Simulation summary

Task: estimate the LDA result for CSi7 (P3m1) (at 1.5 GPa).
Answer: calculated electronic band gap 0.00 eV

Task: estimate the PET-OMat-S (machine-learned potential) result for WMoN2 (P3m1).
Answer: C44 208.8 GPa, isotropic Poisson ratio (VRH) 0.264, vL (polycrystal) 7.153 km/s, aggregate shear-wave velocity VS 4.051 km/s and ΘD (elastic) 618.5 K

Q: What does GGA-PBEsol give for LiRhO2 (R-3m) (on the lattice of LiCoO2)?
A: The isotropic shear modulus μ (Hill approximation) is 86.15 GPa, the Hill Young's modulus EH is 233.0 GPa, the C11 is 403.7 GPa, the C12 is 236.1 GPa and the C13 is 204.5 GPa.

Q: What does GGA-PBE give for Li2CaMn3O8 (R-3m)?
A: The electron effective mass is 1.41 m_e.

Q: What does GGA-PBE give for ordered YSc0.5In0.5N2 (Cm)?
A: The electron effective mass is 0.37 m_e.

Task: estimate the PBE+U result for KLaHfFeO6 (F-43m).
Answer: density of states within about 0.2 eV of the Fermi energy 0.131 states/eV per atom, spin polarization near the Fermi level 100 % and largest local spin magnetic moment μ_spin 3.697 Bohr magnetons

Task: estimate the GGA-PBEsol result for cubic Ti2C (+0.8% biaxial strain in the (110) plane).
Answer: density of states within about 0.4 eV of the Fermi energy 0.524 states/eV per atom, elastic strain energy 1.576 meV per atom and avg. in-plane stress (+ = tension) 2.533 GPa

Q: What does r²SCAN give for Li8WO6 (R-3) (+1.5% biaxial strain in the (0001) plane) (remark: doubtful)?
A: The density of states within about 0.4 eV of the Fermi energy is 0.441 states/eV per atom.

Q: What does r²SCAN give for ordered Hf0.375Zr0.625N (P-6m2) (+0.75% uniaxial strain along [0001])?
A: The density of states within about 0.4 eV of the Fermi energy is 0.253 states/eV per atom, the elastic strain energy is 1.006 meV per atom and the stress along the uniaxial loading direction (positive for tension) is 3.818 GPa.

Task: estimate the PET-OMAD-S (machine-learned potential) result for ordered Zn0.5Hg0.5Te (R3m) (+2% biaxial strain in the (0001) plane).
Answer: cell volume per atom 32.0 A^3/atom

Q: What does MACE-MPA-0 (machine-learned potential) give for ordered Mg0.8Cd0.2Se (R3m)?
A: The cell volume per atom is 27.7 A^3/atom.

Q: What does GGA-PBE give for FeCoNi (P3m1) (+1.5% biaxial strain in the (0001) plane, other dimensions held)?
A: The avg. NN distance rNN is 2.521 Å, the shortest Ni nearest-neighbour distance is 2.518 Å and the first-shell Ni bond distance (max.) is 2.536 Å.

Q: What does LDA give for MnPt3 (Pm-3m) (on the lattice of MnCo3)?
A: The density of states within about 0.2 eV of the Fermi energy is 1.044 states/eV per atom and the largest local spin magnetic moment μ_spin is 0.000 Bohr magnetons.
In the lab, unstrained MnPt3 (Cu3Au type, Pm-3m) shows an ordered moment of 3.6 μB (for Mn, 77 K, atomically ordered).

Task: estimate the GGA-PBE result for FePtNi2 (Pmm2).
Answer: ΔHf -0.16 eV/atom

Q: What does PET-OMat-S (machine-learned potential) give for ThOs2 (Fd-3m)?
A: The compression modulus is 204 GPa.

Task: estimate the PET-OMat-S (machine-learned potential) result for GeSi5 (P3m1).
Answer: C44 52.51 GPa, isotropic Poisson ratio (VRH) 0.214, Vickers hardness HV from an empirical formula 8.801 GPa, vL (polycrystal) 7.535 km/s, aggregate shear-wave velocity VS 4.544 km/s and ΘD (elastic) 543.1 K

Task: estimate the PET-OMat-S+D3(BJ) (machine-learned potential) result for ordered Hf0.5Zr0.5Se2 (I-4m2) (+3% uniaxial strain along [001], other dimensions held).
Answer: lowest ω_opt(Γ) (< 0 if imaginary) 38.29 1/cm

Task: estimate the GGA-PBEsol result for HfMoC (P3m1).
Answer: cell volume per atom 13.8 A^3/atom

Task: estimate the PBE+U result for Gd6CdSi2Te14 (P3).
Answer: largest local spin magnetic moment μ_spin 6.890 Bohr magnetons

Task: estimate the GGA-PBE result for ordered InP0.5As0.5 (P-4m2) (remark: doubtful).
Answer: C44 34.36 GPa, isotropic Poisson ratio (VRH) 0.297, Vickers hardness HV from an empirical formula 3.787 GPa, vL (polycrystal) 4.200 km/s, aggregate shear-wave velocity VS 2.256 km/s and ΘD (elastic) 246.2 K

Q: What does GGA-PBE give for SiWO5 (Pm) (remark: doubtful)?
A: The electron effective mass is 2.35 m_e.

Task: estimate the HSE06@PBE result for alpha-PbO (P4/nmm).
Answer: calculated minimum direct energy gap 3.230 eV
In the lab, PbO (P4/nmm) shows a smallest direct gap of 2.84 eV (300 K, optical absorption).

Task: estimate the SCAN result for a two-dimensional crystal of ordered SnS0.5Se0.25Te0.25 (on the lattice of Ge4S2SeTe) (remark: doubtful: it relaxed to a cell whose proportions differ from the given one's by over 8%).
Answer: CBM depth below vacuum 3.49 eV

Task: estimate the PET-MAD-S 1.6 (machine-learned potential) result for CsCl-type TlBr (Pm-3m).
Answer: vL (polycrystal) 2.063 km/s, aggregate shear-wave velocity VS 1.046 km/s and ΘD (elastic) 109.7 K
In the lab, TlBr (Pm-3m) shows a longitudinal speed of sound of 2.139 km/s (CsCl type, single crystal, 300 K, Hill average of single-crystal constants, ultrasonic pulse), a transverse speed of sound of 1.096 km/s (CsCl type, single crystal, 298 K, Hill average of single-crystal constants, ultrasonic pulse) and a Debye temperature of 116 K (cubic, single crystal).